With HSE06, we obtain for Li3TaO4 (space group P2/c) a lattice contribution to the a-axis thermal conductivity at room temperature (HSE06 + BTE) of 2.04 W/m·K, a lattice thermal conductivity along the b axis at room temperature from the Boltzmann transport equation with HSE06 of 2.35 W/m·K, a κ_L along c at room temperature (HSE06, phonon BTE) of 3.02 W/m·K, a thermal-conductivity-weighted median phonon mean free path at room temperature from HSE06 BTE calculations of 25.1 nm, an isotropic average of κ_l at room temperature in the absence of isotopic disorder (HSE06 Boltzmann transport calculation) of 2.50 W/m·K and a four-phonon contribution to the total scattering rate of heat-carrying phonons at room temperature (HSE06) of 10 %.
When Si (Cmcm) is measured, the bulk modulus is 91 GPa (powder, synchrotron X-ray diffraction in a diamond anvil cell). With r²SCAN, we obtain for open-framework Si (Si24) (space group Cmcm) an incompressibility of 84 GPa.
Calculations on Rb2WO2F4 (space group Cm) with r²SCAN yield a calculated bandgap of 4.63 eV.
Calculations on Sc2ReAl (space group Fm-3m) with r²SCAN yield a volume of 17.9 A^3/atom.
With r²SCAN, we obtain for Cd2GeSiAs2P2 (space group P1) a calculated bandgap of 1.15 eV.
With r²SCAN, we obtain for YNiGa2 (space group Cmcm) (spin-orbit: if heavy) a lowest principal value of ρ_e-ph at room temperature from r2SCAN with any correction for spin-orbit interaction of 15.52 micro-ohm cm, a resistivity anisotropy ρ_max/ρ_min (r2SCAN, with any spin-orbit correction) of 2.18, a phonon-limited resistivity at 77 K from the Ziman formula (r2SCAN, including any spin-orbit correction) of 3.85 micro-ohm cm, a relative increase in electron-phonon resistivity with temperature at room temperature in r²SCAN (spin-orbit correction included, if any) of 0.357 % per K, a Drude relaxation time at room temperature (r2SCAN, with any spin-orbit correction) of 13.4 fs and a plasma frequency (r2SCAN, with any SOC correction) of 4.00 eV.
With r²SCAN+U, we obtain for Cu2HfTa2WO11 (space group C2/c) a calculated bandgap of 1.84 eV.
With r²SCAN, from the optical spectrum, we obtain for CaTh3P3 (space group Pm-3m) an intraband plasma frequency of 3.57 eV.
In the lab, Mg3Sb2 (trigonal CaAl2Si2-type, P-3m1) shows a bulk modulus of 38 GPa (300 K, equation of state fit to powder XRD). With r²SCAN+rVV10, we obtain for Mg3Sb2 (space group I-42d) an incompressibility of 41 GPa.
With r²SCAN, we obtain for the (001) facet of Cr9C7N2 (space group Immm) a surface energy γ of 1.32 J/m^2.
With HSE06, we obtain for Ni4B9N9Br8 (space group P3m1) a calculated smallest direct gap of 2.98 eV.
Calculations on BaNi2F6 (space group P4/m) with r²SCAN+U yield a modulus of rigidity of 41 GPa and a modulus of elasticity of 106 GPa.
Calculations on W2O3(PO4)2 (space group R-3m) with r²SCAN+U (remark: without LO-TO splitting) yield a top zone-centre optical mode of 1310 1/cm.
With r²SCAN, we obtain for the (011) surface of YTcRu (space group Amm2) a surface energy γ of 1.86 J/m^2.
With r²SCAN, we obtain for Zn3AlSe4 (space group P-43m) an E_form of -0.67 eV/atom.
With Meep, on r²SCAN+rVV10 with the gap of HSE06, we obtain for hexagonal MoTe2 a WGP extinction ratio at 365 nm of 35.7 dB and a transmission of the wire grid at 365 nm of 62 %.
Calculations on Cs3CuO3 (space group P21/c) with r²SCAN+U yield a Γ_4ph/Γ_total of heat-carrying phonons at room temperature (r2SCAN+U, BTE) of 18.0 %.
With r²SCAN, we obtain for the (101) surface of Sr3YO4 (space group I4/mmm) a surface energy γ of 0.43 J/m^2.
Calculations on BaSnP2 (space group I-42d) with HSE06+D3 yield an E_form of -0.69 eV/atom.
Calculations on Zr2CuGa3 (space group Cm) with r²SCAN yield a modulus of rigidity of 76 GPa and a modulus of elasticity of 190 GPa.
Calculations on RbAuAl2Te4 (space group C2/c) with HSE06 yield a calculated bandgap of 2.51 eV.
Calculations on Co2Ga2GeO8 (space group C2/m) with r²SCAN+U yield a magnetic moment per atom of 0.00 μB per atom.
With r²SCAN, we obtain for BaLa2CoS5 (space group I4/mcm) a modulus of rigidity of 35 GPa and a modulus of elasticity of 89 GPa.
Calculations on Tl2CuZnScSe4 (space group R3m) with r²SCAN yield a density of 6.67 g/cc, a signed distance to the hull of all other phases (positive above) of 34 meV atom⁻¹ and a cohesive energy E_c of 3.54 eV/atom.
With r²SCAN with the gap of HSE06, with independent particles, we obtain for Li3In2GaTe6 (space group I-42d) an Im(ñ) of the film at 248 nm of 1.49 and a n (film, λ = 248 nm) of 2.68.
Calculations on Sr4Mg8In3Ga3Al2N16 (space group Pm) with r²SCAN yield an incompressibility of 122 GPa.
With r²SCAN, we obtain for Hf2ZrO (space group Cc) a volume of 17.4 A^3/atom.
Calculations on Li3Pd (space group Fm-3m) with r²SCAN yield a magnetic moment per atom of 0.00 μB per atom.
Calculations on LiCa2Ni3H9 (space group P-3m1) with PBEsol yield a modulus of rigidity of 61 GPa and a modulus of elasticity of 152 GPa.
With r²SCAN, we obtain for YWB4 (space group Pbam) an incompressibility of 229 GPa.
Calculations on Cs5GeSbAs2 (space group Pnma) with HSE06 yield a calculated smallest direct gap of 1.27 eV, a density of 4.40 g/cc and a signed distance to the hull of all other phases (positive above) of -1 meV atom⁻¹.
With r²SCAN, we obtain for Cs6Rb2HfSnO8 (space group Pc) a magnetic moment per atom of 0.00 μB per atom.